Crystal, Space group, Case, measured, Method, Remark, Result
Cs3Y3Zn3BiSe8, Cmcm, far pair, -, GGA-PBEsol, -, calculated occupied-unoccupied gap 0.000 eV
Ga7As4Sb3, Cm, "neutral Sb vacancy (site 3 of 3), 28-atom cell", -, SCAN, -, calculated occupied-unoccupied gap 0.000 eV
8H-ZnS, P63mc, "Bi substituting for S (site 1 of 4), 1 in 32", -, CAM-B3LYP, -, calculated occupied-unoccupied gap 0.000 eV
HgCd₂Te₃, C2, "vanadium replacing Cd, V doping level: 25%", -, PBEsol+SOC, "doubtful: the moment doesn't fit the electron count, so bands are partly filled on this k-mesh", calculated occupied-unoccupied gap 0.000 eV
AlIn₃PSb₃, Pmm2, "neutral interstitial P, 32-atom supercell", -, r²SCAN, -, calculated occupied-unoccupied gap 0.176 eV; calculated max. energy gap near E_F 0.206 eV
AlGa₃As₄, P3m1, "neutral Ga-site vacancy (site 1 of 6), 48-atom supercell", -, GGA-PBEsol, "doubtful: the moment doesn't fit the electron count, so bands are partly filled on this k-mesh", calculated occupied-unoccupied gap 0.000 eV
Zn₂SrK₂S₄, C2/m, "neutral K-site vacancy, 27-atom supercell", -, HSE, -, calculated occupied-unoccupied gap 0.000 eV
monoclinic AlNbO4, C2/m, "Ir substituting for Nb, 16.7% Ir", -, rVV10, -, calculated occupied-unoccupied gap 0.551 eV
Al₇InAs₈, Pmm2, "neutral As-site vacancy (site 2 of 6), 32-atom supercell", -, B3PW91, -, calculated occupied-unoccupied gap 0.000 eV; maximum spin magnetic moment on a single atom 0.061 μB
kesterite ZnCu₂GeTe₄, -, -, -, HSE, -, calculated occupied-unoccupied gap 0.540 eV
KRb₂As, P6₃/mmc, -, -, GGA-PBEsol, -, calculated occupied-unoccupied gap 0.000 eV
In2NP, P3m1, "S substituting for N (site 1 of 3), 1 in 9", -, HSE, -, calculated occupied-unoccupied gap 0.000 eV
kesterite ZnCu₂GeS₄, -, "Mo replacing Zn, substitution level 1/4", -, HSE, -, calculated occupied-unoccupied gap 0.699 eV
MgCd3Hg4Te8, Pmm2, -, -, DFT-LDA, -, calculated occupied-unoccupied gap 0.000 eV
In₈P₃As₅, P3m1, "neutral As-site vacancy (site 4 of 5), 48-atom supercell", -, HSE03, -, calculated occupied-unoccupied gap 0.000 eV; maximum spin magnetic moment on a single atom 0.072 μB
Rb3ScBr6, R-3, "Se substituting for Br, 1 in 18", -, HSE, -, calculated occupied-unoccupied gap 1.934 eV; total spin magnetic moment of the cell 1 μB; maximum spin magnetic moment on a single atom 0.506 μB
wolframite-type VInO₄, P2/c, "Na replacing In, substitution level 1/4", -, GGA-PBEsol, -, calculated occupied-unoccupied gap 0.531 eV
rock-salt SnSe, -, "Nb replacing Sn, substitution level 1/16", -, r²SCAN, -, calculated occupied-unoccupied gap 0.000 eV
GeAs2Te4, R-3m, "W substituting for Ge, 1 in 4", -, r²SCAN, "doubtful: the moment doesn't fit the electron count, so bands are partly filled on this k-mesh", calculated occupied-unoccupied gap 0.000 eV
Cd₂OS, P3m1, "N replacing O, N doping level: 11.1%", -, r²SCAN, -, calculated occupied-unoccupied gap 0.000 eV
Sb₄SSeTe₄, -, "neutral Te-site vacancy (site 1 of 4) in a sheet, 20-atom supercell", -, revTPSS, -, calculated occupied-unoccupied gap 0.173 eV
TiHf₂SiC₄, P3m1, "Nb replacing Ti, substitution level 1/4", -, DSH, -, calculated occupied-unoccupied gap 0.000 eV; maximum spin magnetic moment on a single atom 0.033 μB
CdHgSTe, R3m, "N replacing S, substitution level 1/7", -, HSE, -, calculated occupied-unoccupied gap 0.000 eV
RuAl2, Fddd, "Sb substituting for Al, 1 in 16", "undoped RuAl2 (Fddd): band gap = 0.3 eV (polycrystal, 95% dense, Arrhenius fit of resistivity above 500 K)", r²SCAN, "doubtful: the moment doesn't fit the electron count, so bands are partly filled on this k-mesh", calculated occupied-unoccupied gap 0.000 eV; calculated max. energy gap near E_F 0.220 eV
Hg2SSe, I-42d, -, -, r²SCAN, -, calculated occupied-unoccupied gap 0.000 eV
Sn₃Ge₄Si₅, Pm, "neutral Si-site vacancy (site 4 of 5), 24-atom supercell", -, r²SCAN, -, calculated occupied-unoccupied gap 0.000 eV
RbSbS2, P-1, "Pb substituting for Sb (site 2 of 2), 12.5% Pb", -, DD-r2SCANH, -, calculated occupied-unoccupied gap 1.679 eV; total spin magnetic moment of the cell 1 μB; maximum spin magnetic moment on a single atom 0.211 μB
orthorhombic CuGeO₃, -, "Br replacing O (3-fold site), substitution level 1/18", -, LC-ωPBE, not the ground state, calculated occupied-unoccupied gap 4.721 eV; total spin magnetic moment of the cell 5 μB; maximum spin magnetic moment on a single atom 0.775 μB
Sn2Si2Ge3, Cm, -, -, HSE, "doubtful: the run may have ended in a false, metastable or unconverged electronic or spin state", calculated occupied-unoccupied gap 0.197 eV
Hg6SSe2Te3, P1, "P substituting for Te (site 1 of 3), 1 in 9", -, HSE, -, calculated occupied-unoccupied gap 0.000 eV
SnGeSi₁₄, Cm, "neutral Cu interstitial defect, 48-atom supercell", -, r2SCAN+rVV10, -, calculated occupied-unoccupied gap 0.000 eV
Nb2Ga3Al3, P-4m2, "Ta substituting for Nb, 1 in 8", -, HSEsol, -, calculated occupied-unoccupied gap 0.000 eV